Compound, System, Functional, Lattice constant a [Å], ρ [g/cm³], ⟨dNN⟩ [Å], Shortest S–neighbor distance in the first coordination shell [Å], Longest S bond length in the first coordination shell [Å], Strain along the (111) plane normal [%], observed
B3 BeS, -1.5% biaxial strain in the (111) plane, DFT-r2SCAN, 4.834, 2.417, 2.087, 2.087, 2.110, 0.570, "unstrained BeS (cubic, F-43m): density 2.36 g/cm³ (298 K); unstrained BeS (zinc blende (B3), F-43m): a = 4.87 Å (powder, 300 K, energy-dispersive x-ray diffraction)"